Simulation summary

According to r²SCAN+D4, Cd5MgS4Se2 (Cm) has a calculated band-gap energy of 1.68 eV.
At the r²SCAN+SOC level, HfPtHg (P21/m) shows a calculated band-gap energy of 0.00 eV.
When Si (Cmcm) is measured, the band gap is 1.29 eV (powder, optical absorption edge). At the HSE06 level, open-framework Si (Si24) shows a calculated band-gap energy of 1.03 eV.
According to HSE06, ZnPd3 (P-6m2) has a calculated band-gap energy of 0.00 eV.
At the PBEsol level, GaZn2Ca3 (P4/mmm) (-1% (100) biaxial strain) shows a calculated band-gap energy of 0.00 eV.
In experiments on Li2O (Fm-3m), the band gap is 8.0 eV. At the GW (G0W0@r²SCAN) level, Li2O (Fm-3m) shows a calculated band-gap energy of 7.60 eV.
At the HSE06 level, Ga4CaO7 (C2/c) shows a calculated band-gap energy of 4.49 eV.
According to HISS, SnBaN2 (P4/nmm) has a calculated band-gap energy of 1.45 eV.